Calculated properties

Ag4Au2TaNbSe3S5 [Pm] / DD-RSH-CAM / calculated band gap: 2.73 eV
ScCo3B2 [P6/mmm], +3% uniaxial strain along [11-20] / MACE-MPA-0 (machine-learned potential) / atomic volume: 10.3 Å³ per atom; vs experiment: unstrained ScCo3B2 (P6/mmm): volume = 10.27 Å³/atom (diffraction)
full-Heusler NbFe$_{2}$Al, (110) plane strained biaxially by -2% / r2SCAN (remark: without LO-TO splitting) / top zone-centre optical mode: 375 cm-1
La$_{5}$YAu$_{4}$Ag$_{2}$ [I4mm, tetragonal] / r2SCAN / heat of formation: -0.66 eV per atom
LaYSe$_{3}$ [Pnma, orthorhombic] / r²SCAN+SOC / calculated band gap: 2.14 eV
Nb$_{6}$SbAl [Pm$\bar{3}$, cubic] / WC / density of electronic states g(E) within roughly 0.2 eV on either side of the Fermi level: 1.377 states/eV per atom
Rb5NaO2Te [P4/mmm] / r2SCAN (remark: doubtful) / hole effective mass m$_{h}$* harmonically averaged over directions: 2.562 m0
ScSb$_{2}$Se$_{2}$S$_{2}$Br [C2/m, monoclinic], -2% strain applied along the [010] axis / DD-r²SCANH / calculated band gap: 2.07 eV
CdZn$_{3}$S$_{3}$Se [R3m, rhombohedral] / PBEsol / orientationally averaged refractive index in the long-wavelength limit: 2.554
Ta$_{2}$NiIrPt$_{2}$Zn$_{2}$ [C222, orthorhombic], +1.6% biaxial (001) strain at constant perpendicular cell length / r²SCAN+rVV10 / density of electronic states g(E) within roughly 0.2 eV on either side of the Fermi level: 0.596 states/eV per atom / E$_{strain}$: 12.83 meV atom⁻¹ / mean in-plane stress (negative in compression): 8.486 GPa
thallium niobate [R3m, rhombohedral] / WC (remark: without LO-TO splitting) / top zone-centre optical mode: 573 cm-1
Sr$_{2}$LuAsO$_{6}$ [C2/m, monoclinic] / r2SCAN / crystal density: 6.863 g cm⁻³ / average nearest-neighbor distance ⟨d$_{NN}$⟩: 2.023 Å / lattice constant a: 9.732 Å / lattice parameter b: 5.619 Å / lattice constant c: 5.651 Å / angle between the a and c axes of the conventional cell: 125.3 degrees
Hf$_{3}$ZrC [Pm$\bar{3}$m, cubic] / MACE-MPA-0 (machine-learned potential) / arithmetic mean of the Voigt and Reuss shear moduli: 55.24 GPa / Hill-averaged Young's modulus: 143.9 GPa / elastic stiffness c11: 193.3 GPa / elastic stiffness c12: 85.42 GPa / elastic stiffness c44: 56.12 GPa / Poisson's ratio (Hill): 0.302
ZrCoGe2Si2 [R3m] / AM05 / heat of formation: -0.45 eV per atom
Cd$_{4}$TeSe$_{3}$ [P$\bar{4}$3m, cubic] / PET-OMat-S (machine-learned potential) / CdTe–CdSe mixing energy (F$\bar{4}$3m endmembers as reference): 9.612 meV atom⁻¹
ScInWO$_{6}$ [P$\bar{3}$1c, trigonal] / r2SCAN (remark: doubtful) / hole effective mass m$_{h}$* harmonically averaged over directions: 2.048 m0
WNiCuAl [F$\bar{4}$3m, cubic] / EAM (force field) / atomic volume: 13.9 Å³ per atom
MgTaGe [P4/nmm, tetragonal] / PET-OMAD-S (machine-learned potential) (remark: without LO-TO splitting) / top zone-centre optical mode: 272 cm-1
Ca$_{2}$PbTe$_{3}$ [P$\bar{3}$m1, trigonal] / PBEsol / hole effective mass m$_{h}$* harmonically averaged over directions: 0.298 m0 / arithmetic mean of the Voigt and Reuss shear moduli: 24.31 GPa / Hill-averaged Young's modulus: 61.08 GPa / elastic stiffness c11: 71.04 GPa / elastic stiffness c12: 21.40 GPa
Pt3Ag2Cu [P-3m1] / HSE06 / density of electronic states g(E) within roughly 0.2 eV on either side of the Fermi level: 0.311 states/eV per atom
SrCaAu$_{2}$Ga$_{2}$ [P$\bar{3}$m1, trigonal], +0.75% strain applied along the [1$\bar{1}$00] axis / HISS / calculated band gap: 0.00 eV
LuCo [P2$_{1}$/m, monoclinic] / r2SCAN / atomic volume: 18.4 Å³ per atom
BaCdB$_{2}$O$_{5}$ [C2, monoclinic] / SCAN+rVV10 / heat of formation: -2.59 eV per atom
Mg$_{3}$NSb [Pm$\bar{3}$m, cubic] / MVS / calculated minimum direct band gap: 1.738 eV; vs experiment: Mg3NSb (Pm-3m): smallest direct gap = 1.3 eV (film, 295 K, optical absorption onset)
MgZnO$_{2}$ [R3m, rhombohedral], (10$\bar{1}$0) plane strained biaxially by +3.6% / MACE-MPA-0+D3(BJ) (machine-learned potential) / atomic volume: 12.4 Å³ per atom
AgCuIn$_{2}$S$_{4}$ [I$\bar{4}$, tetragonal] / r2SCAN / crystal density: 4.812 g cm⁻³ / average nearest-neighbor distance ⟨d$_{NN}$⟩: 2.388 Å / lattice constant a: 5.672 Å / lattice constant c: 11.36 Å / average distance from S to its 4 nearest neighbors: 2.460 Å
InZrAg [P6$_{3}$/mmc, hexagonal] / PBEsol / resistivity–mean free path product in the basal plane: 33.38 10⁻¹⁶ Ω m² / ρ × λ parallel to the c axis: 4.970 10⁻¹⁶ Ω m² / Poisson's ratio (Hill): 0.282 / polycrystalline longitudinal sound velocity: 4.608 km/s / isotropic aggregate V$_{S}$: 2.540 km/s / elastic-constant Debye temperature T$_{D}$: 311.6 K
Cs$_{3}$RbAg$_{2}$Bi$_{2}$ [Pm, monoclinic] / LC-ωPBE / wavenumber of the lowest-lying optical phonon at the Brillouin zone centre (negative if imaginary): 34.29 cm-1
chromium ditelluride [Pa$\bar{3}$, cubic] / PBEsol / density of electronic states g(E) within roughly 0.4 eV on either side of the Fermi level: 0.609 states/eV per atom / degree of spin polarisation around E$_{F}$: -7.61 % / maximum phonon frequency at Γ (simulation cell): 237.6 cm-1 / largest local magnetic moment (spin contribution): 2.596 Bohr magnetons
RbErTe2 [R-3m] / HISS (remark: doubtful) / calculated band gap: 2.31 eV
LaY$_{4}$Cu [P4/mmm, tetragonal], in the unit cell of LaY$_{4}$Ag / r2SCAN / ρ × λ parallel to the c axis: 18.37 10⁻¹⁶ Ω m²
V$_{2}$NAs [P6$_{3}$/mmc, hexagonal] / optB88-vdW / density of electronic states g(E) within roughly 0.2 eV on either side of the Fermi level: 0.857 states/eV per atom